Calculated properties

- Sr2CuCoO6 (P4/mmm): LAK net spin moment 0.31 μB per atom
- NbW2ReSe8 (P3m1): PBE+D3(BJ) DOS within ~0.4 eV of E_F 0.383 states/eV per atom, spin polarization near E_F 11.63 %, largest single-site spin moment (m_max) 0.462 μ_B
- Cd4S2SeTe (R3m), +1% (0001) biaxial strain: GGA-PBEsol elastic strain energy 1.248 meV per atom, avg. in-plane stress (+ = tension) 0.859 GPa
- LiGaBr4, 2D sheet: GGA-PBE hole conductivity effective mass (directional harmonic mean) 0.907 m_e
- Sb2Se3, 2D sheet: GGA-PBEsol theoretical minimum vertical band gap 0.811 eV
- ZrTl (P4/nmm): r²SCAN formation energy 0.02 eV atom⁻¹
- Ta4NBr (P4mm): MACE-MPA-0 (machine-learned potential) lowest Γ-point phonon frequency excluding acoustic modes (imaginary reported as negative) 31.59 1/cm
- Nb2CAs MAX phase, -0.75% (0001) biaxial strain: r²SCAN atomic volume 14.2 Å³ per atom
- CoPd2NiGe4 (Pm), under 3 GPa: DFT-LDA DOS within ~0.2 eV of E_F 0.305 states/eV per atom
- SrAl2HfO6 (P4/mmm), under 2 GPa: HSE theoretical energy gap 3.63 eV
- CsNSe (Amm2): PBEsol+D3(BJ) formation energy 0.14 eV atom⁻¹
- MgSiO3 (R32): GGA-PBEsol lowest Γ-point phonon frequency excluding acoustic modes (imaginary reported as negative) 220.5 1/cm, mean clamped-ion dielectric constant 3.263, isotropically averaged refractive index n(λ → ∞) 1.806, double refraction (n_e − n_o) 0.010; vs experimental value: MgSiO3 (Pbca): electronic permittivity = 2.69 (along b, 60 K, polarised infrared reflectance); MgSiO3 (enstatite, Pbca): size of the birefringence = 0.01 (at 589 nm); MgSiO3 (phase not stated): refractive index = 1.65 (at 589 nm)
- BaCd2P2 (P-3m1), using the BaCd2As2 cell parameters: PET-OMat-S (machine-learned potential) K_0 33 GPa
- Hg4MgSeTe4 (I-4), +1.5% uniaxial strain along [110], other dimensions held: MACE-MPA-0 (machine-learned potential) elastic strain energy 1.338 meV per atom, σ_uniaxial (tensile > 0) 0.807 GPa
- Ti5Nb2NiSi8 (Pm), +2% biaxial strain in the (001) plane: GGA-PBEsol DOS within ~0.4 eV of E_F 0.502 states/eV per atom, elastic strain energy 8.145 meV per atom, avg. in-plane stress (+ = tension) 4.296 GPa
- SnSiO3 (R32): SevenNet-0 (machine-learned potential) formation energy -1.71 eV atom⁻¹
- Cd3Sn2MgO6 (P4mm): rVV10 formation energy -1.23 eV atom⁻¹
- Ga3AlAs4 (Pm): GFN1-xTB (tight binding) atomic volume 23.4 Å³ per atom
- B2AsSb (P-4m2), +2% equibiaxial strain in (001), other strain components zero: MACE-MPA-0+D3(BJ) (machine-learned potential) (remark: without LO-TO splitting) highest optical phonon frequency at Γ 476 1/cm
- FeBr2, sheet, +1% biaxial strain in its plane: DFT-LDA net spin moment 1.33 μB per atom
- hexagonal La2O3, +2% [0001] uniaxial strain: PBE+D3(BJ) (remark: doubtful) hole conductivity effective mass (directional harmonic mean) 1.838 m_e
- Al2PAs (P3m1): HSE theoretical minimum vertical band gap 2.615 eV
- SnTiMoSe6 (Cm), using the SnTiMoS6 cell parameters: LAK (remark: doubtful) DOS within ~0.2 eV of E_F 0.398 states/eV per atom
- Li2Ga2Se3S (Cm), +2% (001) biaxial strain: GGA-PBEsol elastic strain energy 2.595 meV per atom, avg. in-plane stress (+ = tension) 0.967 GPa